Computed values

crystal, space group, system, method, remark, result, measured
Ge4SSe2Te, Pm, -, rev-vdW-DF2, -, heat of formation -0.22 eV/atom, -
Sn4PtS2Se8, P3m1, -, rev-vdW-DF2, -, average volume per atom 24.3 A^3/atom, -
PbCdO2, P4/nmm, -, HSE06@PBE, -, calculated energy gap 2.35 eV, -
Cd6Se5Te, Cm, -0.8% isotropic strain within the (100) plane, PBEsol, -, orientationally averaged effective hole mass (harmonic average) 0.203 m_0, -
LiMgH2, P4/mmm, pressure: 10 GPa, PBEsol, -, average volume per atom 9.5 A^3/atom, -
Ba4BiAs, Cmcm, +0.75% isotropic strain within the (100) plane, PBE, -, average volume per atom 42.9 A^3/atom, -
MnFeNi2, Pmmm, strained +3.6% in shear between [010] and [001], PBEsol, not the ground state, magnetization M 1.22 μB per atom, -
Mo3Fe3Ge2, Pmmm, -4.5% strain applied along the [100] axis, PBE, -, cell parameter a 3.189 Å; length of lattice vector b 4.146 Å; c lattice constant 8.319 Å; density 9.066 g cm⁻³; mean nearest-neighbour (NN) spacing 2.589 Å; shortest Mo nearest-neighbour distance 2.577 Å, -
InSbTe3, -, "sheet, on the lattice of BiSbTe3", PBE, doubtful, IP 5.03 eV, -
AgCrP2Se6, C2, -, LDA, -, calculated energy gap 0.40 eV, -
cubic perovskite PbHfO3, -, -, PBEsol, -, calculated energy gap 2.40 eV, "PbHfO3 (perovskite, Pbam): band gap = 3.4 eV (optical measurement)"
HfGe2SiO8, Pm, -, PBEsol, -, calculated minimum direct band gap 1.810 eV, -